Q: What does r2SCAN with independent particles and G0W0's gap, at 589 nm give for SnLi2Rb2O4 (P-1, triclinic) (gap: G0W0, wavelength: 589, thickness: 500)?
A: The refractive index at 589 nm (for photon energies below the direct gap) is 1.67 and the Δn at 589 nm (for hν < direct E_g) is 0.058.

Task: estimate the r2SCAN+rVV10 result for TcAgCl6 (Pc, monoclinic).
Answer: density 3.78 g/cc, cohesive energy per atom 3.07 eV/atom and density of states at the Fermi energy 0.249 per eV per atom

Task: estimate the DFT-r2SCAN result for Ca6YIr2 (C2/c).
Answer: magnetization M 0.00 μ_B/atom

Task: estimate the DFT-r2SCAN result for Mn2LiSe2S (Cmc21, orthorhombic).
Answer: largest site-resolved magnetic moment 3.99 μB, magnetisation μ_0M 0.75 T, absolute spin polarisation at the Fermi level 100 % and FM stabilisation energy against the most favourable competing order 9.3 meV per magnetic atom

Task: estimate the DFT-r2SCAN result for SrZnBiF (P4/nmm).
Answer: V/N 22.8 Å3/atom

Task: estimate the DFT-r2SCAN result for WMo3O8 (P1).
Answer: density 7.59 g/cc, signed distance to the hull of all other phases (positive above) 40 meV per atom, cohesive energy per atom 6.04 eV/atom and density of states at the Fermi energy 0.22 per eV per atom

Q: What does DFT-PBE give for wurtzite LiBr?
A: The modulus of rigidity (G) is 7 GPa and the modulus of elasticity is 19 GPa.
When LiBr (NaCl structure, Fm-3m) is measured, the Young's modulus is 37.67 GPa (polycrystal, 298 K, Voigt-Reuss-Hill average of single-crystal constants, from single-crystal elastic constants). When LiBr (rock salt, Fm-3m) is measured, the shear modulus is 15.06 GPa (295 K, Hill average of single-crystal elastic constants, ultrasonic pulse).

Task: estimate the DFT-HSE06 result for Be2(SO4)F2 (Fdd2).
Answer: calculated minimum vertical gap between the valence and conduction bands 9.11 eV

Q: What does PET-MAD corrected by r2SCAN, by classical dynamics at 300 K give for AlPaO4 (I41/amd) (temperature: 1200)?
A: The coefficient of linear thermal expansion (CLTE) at 300 K from MD simulations using a DFT-corrected machine-learning potential is 5.2 ×10⁻⁶ K⁻¹.

Q: What does HSE06 with spin-orbit coupling give for Au3Cs3Sb2 (R-3m, rhombohedral)?
A: The offset of the lowest direct bandgap above the fundamental bandgap (HSE06 hybrid functional with spin–orbit interaction) is 0.09 eV and the E_g(HSE06) − E_g(HSE06+SOC) is 0.08 eV.

Task: estimate the DFT-PBE result for Cr3HC2O2 (P-6m2, hexagonal).
Answer: density 5.44 g/cc, cohesive energy per atom 5.27 eV/atom and density of states at the Fermi energy 0.14 per eV per atom

Q: What does r2SCAN+rVV10 give for NbSBr (R3m, rhombohedral)?
A: The formation enthalpy is -1.25 eV/atom.

Task: estimate the DFT-r2SCAN result for PtLi2S3 (C2/m, monoclinic).
Answer: V/N 16.5 Å3/atom

Task: estimate the DFT-r2SCAN result for Li2YAu4 (I4/mmm).
Answer: V/N 18.2 Å3/atom

Task: estimate the DFT-HSE06 result for Nb3Ra2RbO10 (Cmc21, orthorhombic).
Answer: magnetization M 0.00 μ_B/atom

Task: estimate the r2SCAN+U result for Co3Li5O8 (P2/m, monoclinic).
Answer: density 4.44 g/cc and signed distance to the hull of all other phases (positive above) 7 meV per atom

Q: What does DFT-PBE give for T-TaYO4?
A: The formation enthalpy is -3.25 eV/atom.
When TaYO4 (M' monoclinic, P2/c) is measured, the formation enthalpy is -2067 kJ/mol, or -3.571 eV/atom (powder, 298 K, oxide melt solution calorimetry with literature oxide enthalpies).

Task: estimate the r2SCAN0 result for AlLiRb2F6 (R-3m, rhombohedral).
Answer: magnetization M 0.00 μ_B/atom

Q: What does DFT-r2SCAN give for Li2SrEuF6 (R32)?
A: The formation enthalpy is -3.73 eV/atom.

Task: estimate the r2SCAN+D4 result for YBr3 (R-3).
Answer: formation enthalpy -2.15 eV/atom
Experiment gives YBr3 (R-3) a formation enthalpy of -845.6 kJ/mol (298 K, solution calorimetry in 4 N HX).

Task: estimate the DFT-HSE06 result for TaTiLaO6 (P312, trigonal).
Answer: calculated energy band gap 5.22 eV

Q: What does r2SCAN+U give for Cs9Cr5O12Cl12 (I4/m)?
A: The calculated energy band gap is 1.46 eV.

Q: What does r2SCAN+rVV10 give for TcOCl2·2H2O (C2/m)?
A: The density is 3.00 g/cc, the signed distance to the hull of all other phases (positive above) is 35 meV per atom and the cohesive energy per atom is 3.85 eV/atom.

Task: estimate the r2SCAN+rVV10 result for Cu2Cs3Br5 (P21/m, monoclinic).
Answer: density 4.35 g/cc, signed distance to the hull of all other phases (positive above) 21 meV per atom and cohesive energy per atom 3.17 eV/atom

Q: What does DFT-r2SCAN give for RhEuAsH (P4/nmm, tetragonal)?
A: The formation enthalpy is -0.93 eV/atom.

Task: estimate the DFT-r2SCAN result for Th2N2Se (P-3m1, trigonal).
Answer: minimum vertical gap E_g,dir of the model's initial r²SCAN bands 1.89 eV

Task: estimate the r2SCAN+rVV10 result for FeO2H (R3m, rhombohedral).
Answer: calculated energy band gap 1.59 eV

Task: estimate the r2SCANh result for PdK2F4 (C2/m, monoclinic).
Answer: V/N 17.1 Å3/atom

Task: estimate the DFT-r2SCAN result for CoKN (P63/mmc, hexagonal).
Answer: largest site-resolved magnetic moment 1.89 μB, magnetisation μ_0M 0.00 T and FM stabilisation energy against the most favourable competing order -365.3 meV per magnetic atom

Task: estimate the DFT-r2SCAN result for ordered Cd0.1Zn0.9 (P-6m2, hexagonal).
Answer: V/N 15.1 Å3/atom

Task: estimate the HSEsol result for CaAs (P-62m, hexagonal).
Answer: formation enthalpy -1.23 eV/atom

Q: What does r2SCAN+rVV10 give for BiCaLi (P-62m, hexagonal)?
A: The V/N is 26.1 Å3/atom.